Simulation summary

## MoSiC<sub>2</sub> in #156, at 8 GPa
LAK results
calculated E<sub>g</sub>: 0.00 eV

## Pb2SiGe3 in P3m1
GGA-PBE results
DOS within ~0.2 eV of E<sub>F</sub>: 0.163 states/eV per atom

## ZrTiO<sub>4</sub> (zirconium titanate) in #12
r²SCAN results
calculated E<sub>g</sub>: 3.22 eV
measured: ZrTiO4 (alloy, Pbcn): band gap = 3.65 eV (diffuse reflectance at room temperature)

## Sc<sub>4</sub>AlN<sub>5</sub> in #166
GGA-PBEsol results
bulk modulus B: 220 GPa

## Ti<sub>3</sub>Ta<sub>3</sub>Al<sub>2</sub>C<sub>4</sub> in #164, +4.5% shear strain between [1-100] and [0001]
LDA results
DOS within ~0.4 eV of E<sub>F</sub>: 0.315 states/eV per atom

## InGa<sub>3</sub>P<sub>4</sub> in #160, +1.2% uniaxial strain along [1-100]
GFN1-xTB (tight binding) results
mean atomic volume: 23.3 Å^3/atom

## Ta2Nb2Si3Ge in Pm, -0.75% biaxial strain in the (001) plane
PET-OMat-S (machine-learned potential) results
strain energy: 0.779 meV/atom
half-trace of the in-plane stress tensor (compression negative): -1.026 GPa

## A-type yttrium oxide in #164
PBE0@PBE results
calculated E<sub>g</sub>: 6.69 eV
measured: Y2O3 (Ia-3): band gap = 5.6 eV (approximate)

## NaTlO2 in R-3m
GGA-PBE results
lattice parameter a: 3.415 angstrom
c-axis length: 16.73 angstrom
crystallographic density D<sub>x</sub>: 7.644 g/cm^3
average nearest-neighbor distance: 2.378 angstrom
measured: a = 3.351, c = 16.52 Å (CsCl2I type)

## Ca<sub>3</sub>CdCu<sub>2</sub>O<sub>6</sub> in #10
SevenNet-0 (machine-learned potential) results
bulk modulus B: 106 GPa

## WMo<sub>3</sub>N<sub>4</sub> in #156, P3m1 order with 12% unlike pairs
r²SCAN results
mean atomic volume: 10.0 Å^3/atom

## CoAl<sub>3</sub> in #123
r²SCAN results
min. optical phonon freq. at Γ (imag. as negative): 120.8 cm^-1

## TiV<sub>2</sub>NbSi<sub>8</sub> in #25, +1% biaxial strain in the (001) plane
GGA-PBE results
mean atomic volume: 14.1 Å^3/atom

## SnSi2CGe2 in I-4m2, +1.6% biaxial strain in the (001) plane
r²SCAN results
mean atomic volume: 19.4 Å^3/atom

## α-CsSnI3 in Pm-3m
r²SCAN+SOC results
remark: doubtful: the gap is so narrow that the bands may be crossed or inverted
calculated E<sub>g</sub>^dir: 0.129 eV

## Sc<sub>2</sub>InN<sub>3</sub> in #71, at 4 GPa
HSEsol results
calculated E<sub>g</sub>^dir: 2.814 eV

## rock salt titanium nitride
GGA-PBE results
remark: without LO-TO splitting
highest-frequency Γ mode without LO–TO splitting: 507 cm^-1

## Cu<sub>2</sub>FeSnSe<sub>4</sub> (CFTSe) in #121, +0.5% biaxial strain in the (001) plane
r²SCAN results
DOS within ~0.4 eV of E<sub>F</sub>: 0.250 states/eV per atom
max. atomic spin moment m<sub>s</sub>: 3.182 μB

## zinc-blende TiC in F-43m
HSE03 results
calculated E<sub>g</sub>^dir: 0.915 eV

## MnTe in Fm-3m
GGA-PBEsol results
remark: not the ground state
DOS within ~0.2 eV of E<sub>F</sub>: 0.729 states/eV per atom
avg. Fermi velocity v<sub>F</sub>: 5.218 10⁵ m/s
spin polarization P close to the Fermi level: -36.70 %
G<sub>H</sub>: 32.75 GPa
VRH Young's modulus: 81.38 GPa
elastic stiffness c11: 130.9 GPa
measured: MnTe (F-43m): Young's modulus = 34 GPa (film, nanoindentation on the)

## MgZn<sub>5</sub>O<sub>6</sub> in #156, -3% uniaxial strain along [1-100]
GGA-PBEsol results
strain energy: 3.991 meV/atom
stress along the uniaxial loading direction (positive for tension): -3.355 GPa

## In<sub>2</sub>GaTe<sub>3</sub> in #164
revPBE results
mean atomic volume: 30.3 Å^3/atom

## ScIn<sub>2</sub>GaO<sub>6</sub> in #146
GGA-PBE results
calculated E<sub>g</sub>^dir: 2.657 eV

## gray tin (tin), at 4 GPa
GGA-PBEsol results
Fermi-level density of states: 0.027 states/eV per atom